With MACE-MPA-0 (machine-learned potential), we obtain for CaZnO2 (I41/amd) a polycrystalline shear modulus in the Voigt-Reuss-Hill approximation of 60.48 GPa, a Young's modulus (Voigt–Reuss–Hill average) of 155.7 GPa, an elastic modulus C11 of 177.1 GPa, an elastic modulus C12 of 58.32 GPa, an elastic modulus C13 of 98.60 GPa and an elastic modulus C33 of 283.0 GPa.

With PBE, we obtain for ε-Ti2N (P42/mnm) (+3% uniaxial strain along [100]) a V/N of 13 A^3/atom. In experiments on unstrained Ti2N (P42/mnm), the volume is 12.37 Å³/atom (diffraction).